- Zn6Se5Te (space group P3m1): SevenNet-0 (machine-learned potential) elastic stiffness constant C44 17.22 GPa, Poisson's ratio νH in the Hill approximation 0.337, longitudinal sound velocity vl (polycrystalline) 3.955 km s⁻¹, transverse elastic wave velocity in the polycrystal 1.961 km s⁻¹, elastic Debye temperature θD 225.2 K
- Cd₃ZnSe₂Te₂ (space group P3m1): Stillinger-Weber (force field) isotropic shear modulus μ (Hill approximation) 24.24 GPa, modulus of elasticity (Hill average) 62.50 GPa, elastic stiffness constant C11 83.51 GPa, elastic stiffness constant C12 33.83 GPa, elastic stiffness constant C13 30.85 GPa, elastic stiffness constant C33 87.22 GPa
- MgTi₂O₄ (space group Fd-3m), at p = 10 GPa: r²SCAN lattice parameter along the a axis 8.328 angstrom, crystallographic density Dx 4.233 g/cm³, mean nearest-neighbour distance 1.940 angstrom, smallest first-neighbour distance of titanium 2.023 angstrom, longest Ti–X distance (X = first-shell neighbor) 2.023 angstrom, ΔV/V -4.692 %; vs lab value: MgTi2O4 (spinel, Fd-3m) at ambient pressure: a = 8.474 Å (normal spinel), density = 4.05 g/cm³ (pycnometry)
- ScTaIn₂As₂ (space group F222), +1.5% (001) biaxial strain: GGA-PBEsol cell volume per atom 19.3 A^3/atom
- FeCoB (space group Pbcm), uniaxial strain ε = -0.75% along [001]: GGA-PBE lattice parameter along the a axis 5.037 angstrom, b-axis lattice constant 5.042 angstrom, lattice parameter c 4.173 angstrom, crystallographic density Dx 7.870 g/cm³, mean nearest-neighbour distance 2.128 angstrom, smallest first-neighbour distance of boron 2.086 angstrom
- ordered Sn₀.₅Si₀.₅O₂ (space group P6₃mc): r²SCAN enthalpy of formation -2.14 eV per atom
- HfWMo₂N₄ (space group P2/m), at p = 6 GPa: revPBE electronic DOS in a window of about ±0.2 eV centered on the Fermi energy 0.448 states/eV per atom
- YScInN₃ (space group Cmcm): revPBE computed VBM–CBM gap 0.60 eV
- NbSiC₂ (space group P3m1): PET-MAD-S 1.6 (machine-learned potential) isotropic shear modulus μ (Hill approximation) 78.59 GPa, modulus of elasticity (Hill average) 208.5 GPa, elastic stiffness constant C11 325.0 GPa, elastic stiffness constant C12 74.23 GPa, elastic stiffness constant C13 177.6 GPa, elastic stiffness constant C33 326.9 GPa
- Rb₂AuCuO₂ (space group C2/m): GGA-PBEsol ⟨dNN⟩ (Rb site, 3-fold coordination) 2.846 angstrom
- calcite-type VBO₃: MACE-MPA-0 (machine-learned potential) cell volume per atom 9.4 A^3/atom; vs lab value: volume = 8.64 Å³/atom (diffraction)
- Ni₁₂AsP₂ (space group Pm): GGA-PBE lattice parameter along the a axis 4.485 angstrom, b-axis lattice constant 6.691 angstrom, lattice parameter c 5.735 angstrom, angle β between the conventional lattice vectors a and c 93.60 °
- K₃LiVO₄ (space group C2/c): r²SCAN largest local magnetic moment (spin contribution) 0.890 μB
- V3PdCd8 (space group P4/mmm): GGA-PBEsol (remark: not the ground state) total magnetic moment per atom 0.71 μ_B/atom
- Ba₂SI₂ (space group Ibam): GGA-PBE cell volume per atom 46.1 A^3/atom
- cerussite (PbCO3) (space group Pnma), +1% biaxial strain in the (001) plane: MACE-MPA-0 (machine-learned potential) energy difference ΔE with respect to the unstrained lattice 0.531 meV per atom, mean in-plane normal stress in the tension-positive convention 0.566 GPa
- Ga₂Ge₄O₁₁ (space group P-1): MACE-MPA-0+D3(BJ) (machine-learned potential) lowest zone-center optical phonon frequency (negative if imaginary) -113.8 1/cm
- ordered PtCd₀.₅Zn₀.₅ (space group P4/mmm): PW91 cell volume per atom 16.1 A^3/atom; vs lab value: volume = 15.22 Å³/atom (diffraction)
- CaHf₂O₅ (space group Cmcm): HSE06@PBE computed Eg^dir 6.451 eV
- TaSbO₅ (space group Pm), uniaxial strain ε = +2.4% along [010]: GGA-PBE (remark: doubtful) ε∞ (isotropic average) 5.000, n∞ (orientational average) 2.236
- InAs (space group Pa-3): PET-OMAD-S (machine-learned potential) theoretical Vickers hardness (Hv, empirical model) 3.829 GPa, longitudinal sound velocity vl (polycrystalline) 3.749 km s⁻¹, transverse elastic wave velocity in the polycrystal 2.032 km s⁻¹, elastic Debye temperature θD 228.9 K; vs lab value: InAs (F-43m): Knoop hardness = 330 kgf/mm² (298 K), longitudinal speed of sound = 4.2 km/s, transverse speed of sound = 2.35 km/s; InAs (zinc blende, F-43m): Debye temperature = 247 K
- InGa2Sb3 (space group Cm): SevenNet-0 (machine-learned potential) cell volume per atom 32.2 A^3/atom
- YCuOS (space group Pmm2), +1.6% biaxial strain in the (001) plane: GGA-PBEsol longest S–X distance (X = first-shell neighbor) 2.352 angstrom
- AlPO₄ (space group I-4), -1% (001) biaxial strain: HSE06@PBE computed Eg^dir 7.719 eV
- NbTiN2 (space group P4/mmm): r²SCAN elastic stiffness constant C13 147.3 GPa, elastic stiffness constant C33 656.9 GPa, elastic stiffness constant C44 126.1 GPa, Poisson's ratio νH in the Hill approximation 0.275, longitudinal sound velocity vl (polycrystalline) 8.823 km s⁻¹, transverse elastic wave velocity in the polycrystal 4.912 km s⁻¹
- InGaPAs (space group P-4m2), -3.6% biaxial strain parallel to (110), zero out-of-plane strain: GFN1-xTB (tight binding) (remark: without LO-TO splitting) highest phonon wavenumber at q = 0 (without LO–TO splitting) 400 1/cm
- Cr2CoPb (space group Fm-3m): SevenNet-l3i5 (machine-learned potential) isotropic shear modulus μ (Hill approximation) 29.84 GPa, modulus of elasticity (Hill average) 82.82 GPa, elastic stiffness constant C11 142.0 GPa, elastic stiffness constant C12 113.7 GPa, elastic stiffness constant C44 48.81 GPa, Poisson's ratio νH in the Hill approximation 0.388
- InGa₅NSb₅ (space group Pmm2): optB88-vdW electronic DOS in a window of about ±0.4 eV centered on the Fermi energy 0.170 states/eV per atom
- ordered Ta₀.₅Nb₀.₅N (space group P3m1): GGA-PBE lattice parameter along the a axis 3.167 angstrom, lattice parameter c 6.057 angstrom, crystallographic density Dx 9.529 g/cm³, mean nearest-neighbour distance 1.981 angstrom
- high quartz (SiO₂), +1.5% (0001) biaxial strain: GGA-PBE energy difference ΔE with respect to the unstrained lattice 2.748 meV per atom, mean in-plane normal stress in the tension-positive convention 2.187 GPa
- Au2VO3 (space group C2/c): r²SCAN total magnetic moment per atom 0.05 μ_B/atom
- La3GaBr3 (space group Pm-3m): GGA-PBE cell volume per atom 33.2 A^3/atom; vs lab value: volume = 32.03 Å³/atom (diffraction)